Calculated properties

[DFT-r2SCAN] rhombohedral LiOCN (R3m): volume = 10.8 A^3/atom
[DFT-HSE06] orthorhombic SnIBr (Pnma): calculated E_g = 2.95 eV
[DFT-r2SCAN] Ba7In2Se6F8 (C2/m): volume = 24.3 A^3/atom [observed: volume = 23.82 Å³/atom (153 K, diffraction)]
[r2SCAN+rVV10] CaAs2O6 (Fddd), no spin: volume = 11.3 A^3/atom
[DFT-PBE] orthorhombic MoCoB (Pnma): formation energy = -0.45 eV/atom
[DFT-PBE] cubic BaAg2 (Fd-3m): net magnetic moment μ = 0.00 μB per atom
[DFT-PBE] orthorhombic Ba2ZnP2 (Ibam): mass per unit volume = 4.63 g/cm³, cohesive energy of the solid = 3.30 eV/atom
[DFT-HSE06] monoclinic Ra5SnSbI3 (Cm): calculated minimum direct band gap = 0.47 eV
[HSEsol] monoclinic Sr2ZnO2Br2 (P21/m): net magnetic moment μ = 0.00 μB per atom
[DFT-HSE06] CaAuSb (F-43m): volume = 25.9 A^3/atom [observed: CaAuSb (P63/mmc): volume = 23.85 Å³/atom (diffraction)]
[DFT-r2SCAN] monoclinic SrCuCrF7 (C2/c) (remark: the magnetic order is undecided): maximum local moment m_max = 2.36 Bohr magnetons, saturation magnetisation μ_0M_s = 0.00 T, lowest energy among non-FM spin configurations, referenced to FM = -11.9 meV per magnetic atom
[DFT-PBE] tetragonal Ti2SiO6 (P42/mnm): net magnetic moment μ = 0.00 μB per atom
[r2SCAN+rVV10] Tl2HgTiSe4 (Fddd): mass per unit volume = 6.93 g/cm³, formation energy with respect to competing phases = 54 meV/atom, cohesive energy of the solid = 3.33 eV/atom
[DFT-r2SCAN] β′-MoO3 (P21/c): high-frequency dielectric constant ε_∞ (r2SCAN) = 5.54 [observed: MoO3 (Pnma): electronic permittivity = 5 (300 K, average over directions)]
[DFT-PBE] orthorhombic HgTa2O6 (Cmc21): volume = 13.2 A^3/atom
[r2SCAN+rVV10] orthorhombic Mn5Fe2S8 (Amm2): volume = 20.9 A^3/atom
[r2SCAN+rVV10] trigonal LiCo2InS4 (P-3m1): mass per unit volume = 4.15 g/cm³, formation energy with respect to competing phases = 56 meV/atom, cohesive energy of the solid = 4.07 eV/atom
[DFT-r2SCAN] cubic ScCo4Zn (F-43m): maximum local moment m_max = 1.76 Bohr magnetons, saturation magnetisation μ_0M_s = 0.89 T, modulus of the electron spin polarization P(E_F) = 55 %, lowest energy among non-FM spin configurations, referenced to FM = 80.3 meV per magnetic atom
[DFT-r2SCAN] hexagonal Zr3Pd2CuGa3 (P-62m) (remark: metallic, and in good metals electrons carry most of the heat): Debye velocity v_D = 2.73 km/s, longitudinal sound velocity along the fastest direction = 5.50 km/s, minimum sound velocity over all directions = 1.62 km/s, polycrystalline acoustic impedance = 40.9 MRayl, Cahill minimum thermal conductivity κ_min at 300 K = 0.74 W m⁻¹ K⁻¹
[r2SCAN+U] triclinic Cr4O3(AsO4)2 (P-1): calculated E_g = 1.12 eV
[r2SCAN+rVV10] Ti2CuN (P63/mmc): volume = 12.3 A^3/atom
[DFT-PBE] rhombohedral Ni2Ga3Sb2 (R-3m): volume = 20.5 A^3/atom
[DFT-r2SCAN] tetragonal LiPtGe4 (I4/mcm), without spin polarization: shear modulus = 39 GPa, Young's modulus = 100 GPa
[r2SCAN+U] triclinic Ba4Fe5O11 (P1): calculated minimum direct band gap = 1.80 eV